DFT results

- Ag1 Ni2 Sn1 (#40), (100)-oriented surface, film 8.8 angstroms in thickness: MS0 computed band gap 0.0 eV
- Fe4 Ni3 Pt1 (#160), (11-20)-oriented surface, film 3.8 angstroms in thickness: PBEsol computed band gap 0.0 eV
- InS (I4/mcm): r2SCAN-L computed band gap 0.4 eV [observed: InS (orthorhombic, Pnnm): band gap 1.9 eV]
- Cu1 Ni2 Ru1 (#187), (11-20)-oriented surface, film 6.4 angstroms in thickness: HSE06 computed band gap 0.0 eV
- Al3 Ir2 Pd1 Zr3 (#189), (10-10)-oriented surface, film 18.5 angstroms in thickness: HSE06 computed band gap 0.0 eV
- Ba1 Cu1 Sb1 Se3 (#11), (010)-oriented surface, film 4.1 angstroms in thickness: PBEsol computed band gap 1.4 eV
- Au2 In2 Sn1 (#11), (010)-oriented surface, film 7.1 angstroms in thickness: BEEF-vdW computed band gap 0.0 eV
- Br5 Cl1 Li1 Na1 Pb2 (#1): HSE06 computed band gap 4.0 eV
- Ca1 La1 Se2 (#141): HSE06 computed band gap 0.0 eV
- Al1 As2 Ga5 P4 (#8), (010)-oriented surface, film 5.8 angstroms in thickness: HISS+SOC computed band gap 1.3 eV
- Ti3 W4 (#166): HSE12s computed band gap 0.0 eV
- MgHg2Se3 (Imm2): GW (G0W0 from r2SCAN) computed band gap 0.9 eV
- D022 WNi3: HSE06 computed band gap 0.0 eV
- ordered Cd0.5Hg0.5Se (#8), (010)-oriented surface, film 10.8 angstroms in thickness: r2SCAN computed band gap 1.0 eV
- ordered Ga0.2Al0.8N (#87): revPBE0 computed band gap 5.7 eV
- Ir3 Ni1 (#47), (110)-oriented surface, film 4.4 angstroms in thickness: HSE06 computed band gap 0.0 eV
- Ag1 Cu1 F6 (#148), (11-20)-oriented surface, film 5.2 angstroms in thickness: HISS computed band gap 2.9 eV
- V5Si3 (I4/mcm), (101) surface, 4.2 Å film: PBEsol computed band gap 0.0 eV [observed: bulk V5Si3 (I4/mcm): band gap 0 eV (metallic, no gap)]
- Ag5Al6 (C2/m), (001) surface, 13.3 Å film: r2SCAN computed band gap 0.0 eV
- Ca1 La4 N4 (#87), (001)-oriented surface, film 5.3 angstroms in thickness: r2SCAN+SOC computed band gap 0.0 eV
- ordered SnSe0.5S0.5 (#6): M06-SX computed band gap 0.9 eV
- Ga4AlP3As2 (R3m), (11-20) surface, 7.8 Å film: r2SCAN computed band gap 1.5 eV
- Ag1 Ba4 Mg3 (#123): HSE06 computed band gap 0.0 eV
- Al5 Mn1 (#182): PBEsol computed band gap 0.0 eV
- Nb1 Ru3, (0001) thin film, thickness ~9 Å, Cu replacing the outermost Ru atoms: HSE06 computed band gap 0.0 eV
- ordered In0.25Al0.75As (#25): LDA computed band gap 1.2 eV
- Fe2 Mn1 Ni3 (#38), (110)-oriented surface, film 4.9 angstroms in thickness: PBEsol computed band gap 0.0 eV
- Nb2VSe4 (C2/m): LDA (remark: not the ground state) computed band gap 0.0 eV
- Hf3 S3 Se5 Ti1 (#6), isolated sheet, thickness 1 layer: HSE06+D3(BJ) computed band gap 1.0 eV
- CrMn2Ni5 (I4/mmm): PBEsol (remark: doubtful) computed band gap 0.0 eV
- K3InBr4 (I4/mmm): HSEsol computed band gap 2.9 eV
- α-Hf, (0001)-oriented surface, film 10.0 angstroms in thickness: PBEsol computed band gap 0.0 eV [observed: bulk Hf (P63/mmc): band gap 0 eV (a metal, no gap)]